1. InSb (indium antimonide) (space group Cmcm, no. 63): r²SCAN cell volume per atom 29 Å³/atom [observed: InSb (F-43m): volume = 33.85 Å³/atom (diffraction)]
2. GaZnAgS3 (space group Cm, no. 8), -2% biaxial strain in the (001) plane: PBEsol electron band mass 0.15 m_e
3. NbHf2CrN4 (space group C2/m, no. 12), on the lattice of CrTi2NbN4: PBEsol total magnetic moment per atom 0.1 μB/atom
4. Pd3Co (space group Cmmm, no. 65): PBEsol (remark: doubtful) MAE (positive for easy axis) 0.021 meV atom⁻¹, magnetocrystalline anisotropy energy density (positive for an easy axis) 0.245 MJ/m³ [observed: Co0.25Pd0.75 (alloy, Fm-3m): magnetic anisotropy constant = 0.07 MJ/m³ (perpendicular film anisotropy Ku = MsHk/2, 50 nm sputtered film on MgO seed, nominal composition, approximate)]
5. PdSiSe3 (space group C2/m, no. 12): r2SCAN+rVV10 shortest center-to-vertex distance in the Si coordination polyhedron 2.283 Å, first-shell Si bond distance (max.) 2.305 Å
6. TiPtSi2 (space group Pmmm), -1% uniaxial strain along [010]: LDA average DOS within approximately ±0.2 eV of the Fermi level 0.551 states/eV per atom, mean Fermi speed 4.667 10⁵ m/s
7. Cu2Rb5KBr4 (space group C2/m, no. 12), on the lattice of KRb5Au2Br4: DD-PBE0+SOC calculated minimum direct band gap 3.613 eV
8. ordered AlCl0.5Br2.5 (space group Pm, no. 6): PBEsol+D3(BJ) calculated E_g 3.8 eV
9. Fe2YGeP (space group I4mm, no. 107), -1.2% uniaxial strain along [110]: r²SCAN unit-cell edge length a 3.881 Å, cell parameter along the c axis 9.692 Å, ρ_calc 6.921 g/cm³, average nearest-neighbor distance ⟨d_NN⟩ 2.370 Å, shortest center-to-vertex distance in the Y coordination polyhedron 3.013 Å, first-shell Y bond distance (max.) 3.881 Å
10. FeAlGe (space group I4mm): WC average DOS within approximately ±0.2 eV of the Fermi level 0.280 states/eV per atom, mean Fermi speed 4.225 10⁵ m/s, spin polarization near the Fermi level 54.54 %, maximum site-projected spin moment 1.066 μB
11. Al2Sn2O7 (space group C2/c): HSE06 calculated minimum direct band gap 3.944 eV
12. Pd2CuSn4 (space group R-3m), +1% biaxial strain in the (11-20) plane: GAM cell volume per atom 23 Å³/atom
13. CaScAg2Ge2 (space group P-3m1): r²SCAN cell volume per atom 21 Å³/atom
14. FeMnLu3Sb3O14 (space group R-3m, no. 166): PET-OMat-S (machine-learned potential) (remark: not the ground state) isotropic shear modulus μ (Hill approximation) 89.37 GPa, Hill Young's modulus E_H 226.2 GPa, C11 280.6 GPa, C12 99.72 GPa, C13 110.5 GPa, C33 247.7 GPa
15. Ti5Se4 (space group I4/m, no. 87), at 2.5 GPa: LDA+SOC average DOS within approximately ±0.2 eV of the Fermi level 0.733 states/eV per atom
16. Y2Ru3Cu (space group R-3m): PBEsol cell volume per atom 17 Å³/atom
17. PO2 (space group P2_1/c, no. 14): rev-vdW-DF2 bulk modulus K 32 GPa
18. InZnAsSe (space group R3m, no. 160): WC bulk modulus K 59 GPa
19. AlGa2As3 (space group Cm, no. 8): mBJ electron band mass 0.12 m_e
20. hexagonal La2O2S (space group P-3m1), +4.5% biaxial strain in the (0001) plane, other dimensions held: r²SCAN average nearest-neighbor distance ⟨d_NN⟩ 2.516 Å, shortest center-to-vertex distance in the O coordination polyhedron 2.358 Å, first-shell O bond distance (max.) 2.528 Å
21. ZnSr3 (space group P4/mmm, no. 123), +3% biaxial strain in the (001) plane, other dimensions held: HSE06 average DOS within approximately ±0.2 eV of the Fermi level 0.661 states/eV per atom, mean Fermi speed 5.352 10⁵ m/s
22. AlZn2Ti5 (space group I4/mmm, no. 139): PBEsol calculated E_g 0.0 eV
23. Na2SiMoN4 (space group I-4), +1.5% biaxial strain in the (001) plane: HSE06 calculated E_g 3.5 eV
24. Ti3Ni2O8 (space group C2/m, no. 12): SevenNet-l3i5 (machine-learned potential) minimum optical phonon frequency ω_min at the Γ point (imaginary modes negative) -49.92 cm-1